## Sr2MgWO6 (Fm-3m)
MACE-MPA-0 (machine-learned potential) results
energy relative to the P4/mbm structure: -145.8 meV/atom

## In2GaAl2Sb5 (Cm)
PBE+D3(BJ) results
electron effective mass: 0.03 m_e

## ZnMn2Te3 (P-3m1)
SevenNet-l3i5 (machine-learned potential) results
remark: doubtful: it relaxed to a cell whose proportions differ from the given one's by over 8%
elastic constant C44: 10.02 GPa
Poisson's ratio (Hill average): 0.393
longitudinal speed of sound in a polycrystal: 2.981 km/s
transverse speed of sound in a polycrystal: 1.253 km/s
elastic Debye temperature: 146.9 K

## Mo3ReS5Se3 (P3m1)
PET-OMat-S (machine-learned potential) results
remark: doubtful: it includes the strain energy of another functional's geometry
formation energy: -0.63 eV/atom

## Au6SnSb (Pmm2), with the lattice vectors of Cu6SnSb
DFT (PBE) results
mean distance to the nearest neighbour: 2.702 Å
mean distance from the Au site to its 12 nearest neighbours: 2.759 Å

## LiFeS2 (C2/m)
DFT (PBEsol) results
density: 3.831 g/cm³
mean distance to the nearest neighbour: 2.334 Å
lattice constant a: 5.834 Å
lattice constant b: 3.383 Å
lattice constant c: 5.575 Å
β of the conventional cell: 90.11 °

## alpha-Sn (Fd-3m)
DFT (PBEsol) results
remark: without LO-TO splitting
highest zone-center phonon: 183 cm-1
experimental value: Sn (alpha (diamond cubic), Fd-3m): highest zone-centre phonon 196.7 cm⁻¹ (film, 300 K, Raman mapping)

## GeSi2N4 (Pm), +1% biaxial strain in the (001) plane
GFN1-xTB (tight binding) results
hole mass (harmonic mean over directions): 2.001 m_e
energy relative to the unstrained cell: 2.182 meV/atom
mean in-plane stress, positive in tension: 2.995 GPa

## HgBa2CdO4 (P4/mmm)
revTPSS results
density of states within about 0.2 eV of the Fermi level: 0.153 states/eV per atom

## VNbO4 (Cmmm), +2.4% strain along [100], no Poisson relaxation
MACE-MPA-0 (machine-learned potential) results
energy relative to the unstrained cell: 8.100 meV/atom
uniaxial stress, positive in tension: 9.115 GPa

## Fe3Co4PtPd4 (Pmm2), (010) in-plane biaxial strain of -0.75%
r2SCAN meta-GGA results
density of states within about 0.4 eV of the Fermi level: 0.593 states/eV per atom
spin polarisation near the Fermi level: -51.03 %
largest spin moment on one atom: 3.262 μB

## Sr2HfPbO6 (I4/m)
SevenNet-l3i5 (machine-learned potential) results
volume: 14.6 Å³/atom